{"formula": "rhombohedral lanthanum gallate", "xc": "DFT (r2SCAN)", "volume per atom [Å³ per atom]": 11.8, "measured": "volume 11.91 Å³/atom (diffraction)"}
{"formula": "1T-hafnium disulfide", "case": "neutral missing sulfur atom (v_S)", "xc": "r²SCAN+rVV10", "change in net magnetic moment per vacancy [Bohr magnetons]": 0.00}
{"formula": "tetragonal ZrAuGa2", "sg": "P4/mmm", "xc": "r²SCAN+rVV10", "bulk modulus B [GPa]": 131}
{"formula": "Mg2SnGeN4", "sg": "Pmn21", "case": "interstitial Ni", "xc": "r²SCAN, against HSE06's band edges", "donor level below the CBM [eV]": 0.61, "distance of the deepest charge transition level from the closer band edge [eV]": 1.35}